First-principles data

With DFT-r2SCAN, we obtain for Sc5Ir6Al intermetallic (Immm) a volume of 16.0 Å³ per atom. With r2SCAN+rVV10, we obtain for In2GeS (I-42d) a volume of 27.4 Å³ per atom. Calculations on Ra2SrTi3O9 (radium strontium titanium oxide) (Cmm2) with DFT-r2SCAN yield a volume of 13.2 Å³ per atom. Calculations on C13H12F3N5 (P-1) with r2SCAN+rVV10 yield a volume of 9.5 Å³ per atom. With r2SCAN+rVV10, we obtain for CsAg3HfS4 (cesium silver hafnium sulfide) (P-43m) a volume of 29.0 Å³ per atom. Calculations on CsKNaF3 (cesium potassium sodium fluoride) (P2_1/m) with DFT-r2SCAN yield a volume of 19.1 Å³ per atom. Calculations on K2LaInBr6 (P21/c) with r2SCAN+rVV10 yield a volume of 36.1 Å³ per atom. With DFT-r2SCAN, we obtain for Sc3Pd4Ge2Si2 (Immm) a volume of 16.5 Å³ per atom. With r2SCAN+rVV10, we obtain for PtTeS (P3m1) a volume of 21.0 Å³ per atom. With DFT-r2SCAN, we obtain for Hf2AgGa3 (Cm) a volume of 17.5 Å³ per atom. With DFT-r2SCAN, we obtain for ZnHf4N3 (zinc hafnium nitride) (P6_3/mmc) a volume of 13.5 Å³ per atom. Calculations on Tl4TeO5 (P-1) with DFT-r2SCAN yield a volume of 18.7 Å³ per atom. With DFT-r2SCAN, we obtain for Mg2Pd2Zn15 intermetallic (R-3m) a volume of 15.1 Å³ per atom. Experiment gives CaCu2Si2 (I4/mmm) a volume of 16.32 Å³/atom (diffraction). Calculations on CaCu2Si2 (calcium copper silicide) (P4/nmm) with DFT-r2SCAN yield a volume of 16.0 Å³ per atom. Calculations on SrRh4As2 (strontium rhodium arsenide) (P4_2/mnm) with DFT-r2SCAN yield a volume of 16.8 Å³ per atom. Calculations on LiTlZnSe2 (lithium thallium zinc selenide) (C2/m) with DFT-r2SCAN yield a volume of 24.1 Å³ per atom. With DFT-r2SCAN, we obtain for Sc4GeTeSe2 (P2/m) a volume of 21.9 Å³ per atom. Calculations on Ca8H2As4O (I4/mmm) with DFT-r2SCAN yield a volume of 21.3 Å³ per atom. Calculations on CrRuF6 (chromium ruthenium fluoride) (R-3) with r2SCAN+U yield a volume of 11.9 Å³ per atom. With DFT-r2SCAN, we obtain for Nb6MoRu3 (P21/m) a volume of 16.3 Å³ per atom. With DFT-r2SCAN, we obtain for Sr3Ag2Fe2O5Se2 (I4/mmm) a volume of 16.1 Å³ per atom. Calculations on Ba7Pt3 intermetallic (P6_3mc) with DFT-r2SCAN yield a volume of 40.3 Å³ per atom. With r2SCAN+rVV10, we obtain for ZrIBr (P2_1/m) a volume of 28.9 Å³ per atom. Experimentally, Cu3(OH)2F4 (P21/c) has a volume of 10.08 Å³/atom (diffraction). With DFT-r2SCAN, we obtain for Cu3(OH)2F4 (P2_1/c) a volume of 10.1 Å³ per atom. Calculations on Li2MgGeCl6 (R3) with DFT-r2SCAN yield a volume of 21.1 Å³ per atom. With DFT-r2SCAN, we obtain for Ba3Ca2Mg3 (Immm) a volume of 42.6 Å³ per atom. Calculations on Rb2LiPuBr5 (rubidium lithium plutonium bromide) (Cmc2_1) with r2SCAN+rVV10 yield a volume of 32.8 Å³ per atom. Calculations on Ag3Mn2Cl8 (silver manganese chloride) (C2/m) with r2SCAN+U+rVV10 yield a volume of 22.7 Å³ per atom. With r2SCAN+rVV10, we obtain for C24H22Cu2I2N4 (P-1) a volume of 10.3 Å³ per atom. Calculations on MgAgGa intermetallic (I4mm) with DFT-r2SCAN yield a volume of 17.7 Å³ per atom. With r2SCAN+rVV10, we obtain for Cs3Rb2TlBr6 (C2/m) a volume of 42.6 Å³ per atom. Calculations on Mg4PdGa3 intermetallic (P4/mmm) with DFT-r2SCAN yield a volume of 17.6 Å³ per atom.